Simulation summary

1. Sc3Sb2Se (space group #71): HSEsol volume 23 Å^3/atom
2. LaMnSi (space group #129), on the lattice of LaMnGe: HSE mean density of states in a window of roughly ±0.2 eV centred on EF 0.298 states/eV per atom, spin polarization near EF -75.19 %, highest spin moment of any atom 4.394 Bohr magnetons; vs experiment: unstrained LaMnSi (P4/nmm): ordered moment 3.27 μB (powder, for Mn, 1.4 K, neutron diffraction)